Computed values

When 4H-zinc selenide (+2.4% biaxial strain in the (0001) plane) is calculated with DFT-PBEsol, the frequency of the lowest Γ-point optical mode (negative values denote imaginary frequencies) is 39.73 1/cm.

When tetragonal Li₂SrSnS₄ [I4̄2m] (+2.4% uniaxial strain along [100], other dimensions held) is calculated with DFT-PBE, the theoretical band gap is 2.4 eV. When unstrained Li2SrSnS4 (I-42m) is measured, the band gap is 3.1 eV (powder, optical absorption edge).